When orthorhombic PtTe₅ (Cmmm, No. 65) is calculated with DFT (PBEsol), the volume is 28.9 Å³/atom.
When monoclinic Na₂ScSbSe₄ (P2/m, No. 10) is calculated with WC, the volume is 24.0 Å³/atom.
We ran DFT (r2SCAN) on the (010) surface of Zr5In (Cmmm) (13.6 Å film) and found that its work function is 3.84 eV.
When a neutral vacant niobium site in cubic NbCr₄Ga (F4̄3m, No. 216) (24-atom cell, from the pure elements) is calculated with AM05 (remark: doubtful: it includes the strain energy of another functional's geometry), the defect formation energy is 5.21 eV.
When a neutral vanadium-on-aluminum antisite defect in tetragonal V₂Al (I4/mmm, No. 139) (27-atom cell) is calculated with DFT (r2SCAN), the density of states within about 0.4 eV of the Fermi level is 0.956 states/eV per atom.
When the (10-10) surface of Sc3Ru3Ge2Si (P-62m) (6.0 Å film) is calculated with r2SCAN+SOC (remark: doubtful: it includes the strain energy of another functional's geometry), the surface energy is 2.10 J/m2.
We ran DFT (PBEsol) on a (010) slab of orthorhombic La₂IrPd (Amm2, No. 38) (5.9 Å film) and found that its work function is 3.25 eV.
When a thin film exposing the (101̄1) face of Fe₃AlGe (about 8 Å thick (on the ordered crystal's own axes), with Ga for the outermost Al) is calculated with DFT (PBEsol), the work function is 4.58 eV.
We ran DFT (PBEsol) on orthorhombic In₂Al₃As₄Sb (Imm2, No. 44) and found that its energy of formation is -0.26 eV/atom.
We ran DFT (r2SCAN) on a neutral vacant silicon site (site 2 of 3) in monoclinic ordered Ge₀.₆₂₅Si₀.₃₇₅ (Pm, No. 6) (32-atom cell) and found that its calculated gap between filled and empty levels is 0.000 eV.
We ran DFT (PBEsol) on a (100) slab of orthorhombic Cd₄HgS₄Te (Imm2, No. 44) (8.5 Å film) and found that its surface energy is 0.33 J/m2.
We ran PBEsol+D3(BJ) on a (010) slab of monoclinic InAlPSb (Cc, No. 9) (4.2 Å film) and found that its calculated smallest direct gap is 1.755 eV.
Measurements on InP0.4As0.6 (alloy, F-43m) find a band gap of 0.79 eV (film, 77 K, photoluminescence). We ran DD-RSH-CAM on monoclinic ordered InP₀.₄As₀.₆ (C2, No. 5) and found that its calculated widest gap near the Fermi level is 0.684 eV and its calculated gap between filled and empty levels is 0.684 eV.
We ran HSE12 on a (100) slab of stannite Cu₂HgSiTe₄ (I4̄2m, No. 121) (6.1 Å film) and found that its calculated smallest direct gap is 1.477 eV.
We ran DFT (r2SCAN) on the (110) surface of Li2CaBr4 (C2/m) (8.1 Å film) and found that its electron affinity is 2.14 eV.
We ran MACE-MPA-0 (machine-learned potential) on an atomically thin sheet of monoclinic HfNbSn₂S₈ (Pm, No. 6) (1 layer) (remark: doubtful: it includes the strain energy of another functional's geometry) and found that its energy of formation is -0.79 eV/atom.
When a (100) slab of orthorhombic AlBP₂ (Pmn2₁, No. 31) (15.5 Å film) is calculated with r2SCAN+D3(BJ), the ionization energy is 5.27 eV.
When CaZnAl (C2/m) is calculated with DFT (PBEsol), the density of states within about 0.4 eV of the Fermi level is 0.479 states/eV per atom.
We ran DFT (r2SCAN) on orthorhombic Ba₄AsSe₂ (Cmcm, No. 63) and found that its density of states within about 0.4 eV of the Fermi level is 0.558 states/eV per atom.
We ran DFT (r2SCAN) on monoclinic ordered Mg₀.₅Zn₂.₅Pd (C2/m, No. 12) (remark: doubtful: the k-mesh, or the interpolation on it, may be too coarse) and found that its lattice constant a is 10.33 Å.
We ran DFT (PBEsol) on a neutral Cr vacancy in Cr4AlTe8 (F-43m) (26-atom cell, from the pure elements) and found that its defect formation energy is 1.26 eV.
We ran DFT (r2SCAN) on hexagonal La₂Rh₃Ge (P6₃/mmc, No. 194) and found that its density of states within about 0.4 eV of the Fermi level is 0.639 states/eV per atom.
When hexagonal Pd₂AuZn₆ (P6̄2m, No. 189) is calculated with DFT (PBEsol), the energy of formation is -0.29 eV/atom.
We ran DFT (PBEsol) on nickel at the iron position in B2 iron monosilicide (1 in 16) and found that its spin polarisation near the Fermi level is 7.92 %, its net spin moment of the cell is 1.565 μB and its largest spin moment on one atom is 0.298 μB.